DFT results

[PBEsol] MgO6Sn2Te (Fm-3m, no. 225) (remark: without LO-TO splitting): top optical phonon = 770 cm⁻¹
[PBEsol] GeSnO3 (Pm-3m), on the lattice of GeTiO3 (remark: without LO-TO splitting): top optical phonon = 962 cm⁻¹
[GFN1-xTB (tight binding)] CN7Ti8 (Cmmm, no. 65), biaxial ε∥ = +2%, (001) plane: volume = 9.5 Å³ per atom
[PBEsol] Ir3Mn2Ni3 (P4mm, no. 99): volume = 12.2 Å³ per atom
[SevenNet-l3i5+D3(BJ) (machine-learned potential)] LaBiO3 (R3c), -1% uniaxial strain along [0001]: volume = 16.8 Å³ per atom
[rev-vdW-DF2] SnTe4W (P-6m2, no. 187), biaxial ε∥ = -1.5%, (0001) plane: lattice constant a = 3.569 Å, lattice constant c = 15.06 Å, density = 8.127 g/cm³, mean distance to the nearest neighbour = 2.930 Å, shortest distance from W to its first shell of neighbours = 2.747 Å, longest distance from W to its first shell of neighbours = 2.747 Å
[GLLB-SC] AsF6Rb (R-3, no. 148), uniaxial strain ∥ [0001]: -2.4%: calculated band gap = 8.88 eV
[rVV10] WMoSe2Te2 (P3m1), +2.25% biaxial strain in the (0001) plane: energy relative to the unstrained cell = 12.03 meV/atom, mean in-plane stress, positive in tension = 3.457 GPa
[HSE06@PBE] AlBNP (P-6m2, no. 187), at 2 gigapascals: calculated band gap = 1.21 eV
[PBE+D3(BJ)] S2SiTa2 (R-3m, no. 166), biaxial ε∥ = -0.5%, (0001) plane: strain normal to the (0001) plane = 0.441 %
[PBEsol] AsGePd2Sr (I4mm, no. 107): density of states within about 0.2 eV of the Fermi level = 0.485 states/eV per atom
[SevenNet-l3i5 (machine-learned potential)] Cu2InO4Sc (P-3m1, no. 164): bulk modulus = 126 GPa
[PW91] AgCo (P-6m2, no. 187) (remark: doubtful: it includes the strain energy of another functional's geometry): energy of formation = 0.46 eV per atom
[MEAM (force field)] Al5Mg2 (I4/mmm, no. 139), uniaxial strain ∥ [110]: -1.2%: energy relative to the unstrained cell = 0.438 meV/atom, uniaxial stress, positive in tension = -0.637 GPa
[LDA] B6Ce (Pm-3m, no. 221), uniaxial strain ∥ [111]: +0.5% (remark: doubtful): density of states within about 0.2 eV of the Fermi level = 0.769 states/eV per atom, spin polarisation near the Fermi level = 61.45 %
[PBEsol] Pb4As (I4/mmm), +4.5% shear strain between [100] and [001]: density of states within about 0.2 eV of the Fermi level = 0.505 states/eV per atom, energy relative to the unstrained cell = 3.788 meV/atom, shear stress = 0.983 GPa
[PBE] S2Ti, atomically thin sheet: mean in-plane Young's modulus of the sheet = 70.30 N/m
[PBE+D3(BJ)] InGa5N6 (R3), -0.8% biaxial strain in the (11-20) plane: calculated band gap = 1.33 eV
[GFN1-xTB (tight binding)] Si2GeSn (P-4m2), +2% biaxial strain in the (001) plane, other dimensions held: energy relative to the unstrained cell = 9.648 meV/atom, mean in-plane stress, positive in tension = 2.929 GPa
[LDA] alpha-quartz O2Si: volume = 11.8 Å³ per atom [experiment: volume = 13.03 Å³/atom (diffraction)]
[r2SCAN] GaHgTe2 (R-3m, no. 166), at the lattice parameters of InGaTe2: mean Fermi velocity = 11.25 10⁵ m/s
[PBEsol] AlAsGaSb (R3m, no. 160): mean electron mass = 0.08 electron masses
[PBE] Ga5In5La2Ni (I-4m2, no. 119), (001) plane strained biaxially by +1.6%, remaining dimensions unchanged: mean distance to the nearest neighbour = 2.787 Å, shortest distance from Ni to its first shell of neighbours = 2.654 Å, longest distance from Ni to its first shell of neighbours = 2.655 Å
[PET-OMat-S (machine-learned potential)] Pd2CdAl3 (Fmm2): lowest optical phonon at the zone centre (negative if imaginary) = 76.53 cm⁻¹
[r2SCAN] In2NiSn (Fm-3m, no. 225): density of states within about 0.2 eV of the Fermi level = 0.486 states/eV per atom, mean Fermi velocity = 5.986 10⁵ m/s
[PBE] Al2GaIn2Sb5 (R3m, no. 160) (remark: doubtful: it includes the strain energy of another functional's geometry): energy of formation = -0.12 eV per atom
[PBE] InN3ScY (I4mm, no. 107): volume = 13.2 Å³ per atom
[vdW-DF-cx] Li2O6WZr (R3, no. 146), biaxial ε∥ = -1%, (0001) plane: hole mass (harmonic mean over directions) = 2.101 m_e
[PET-OMat-S (machine-learned potential)] AlAs4Ga3 (P-4m2, no. 115), biaxial ε∥ = -1%, (001) plane: volume = 23.5 Å³ per atom
[PW91] β-Mn2O7V2: calculated band gap = 0.15 eV [experiment: band gap = 1.75 eV (beta, monoclinic thortveitite-like, powder, UV-vis diffuse reflectance)]
[PBE] Al2Ga2NP3 (Pm, no. 6): density = 3.479 g/cm³, mean distance to the nearest neighbour = 2.128 Å, lattice constant a = 6.379 Å, lattice constant b = 7.439 Å, lattice constant c = 6.382 Å, β of the conventional cell = 108.8 °
[PBE] O3PbTi (Amm2, no. 38): volume = 13.1 Å³ per atom [experiment: O3PbTi (P4mm): volume = 12.63 Å³/atom (diffraction)]